How well do first-principles methods describe Ce3(BO3)2Cl3 (P63/m)?

Volume
- calculated, r²SCAN+U: 15.36 Å³/atom
- experiment: 15.21 Å³/atom (diffraction)